Calculated properties

Formula; Case; experiment; Theory; Volume [Å³/atom]
orthorhombic MoF₆; +1.5% uniaxial strain along [001]; unstrained MoF6 (Pnma): volume 14.21 Å³/atom (diffraction); rev-vdW-DF2; 14.8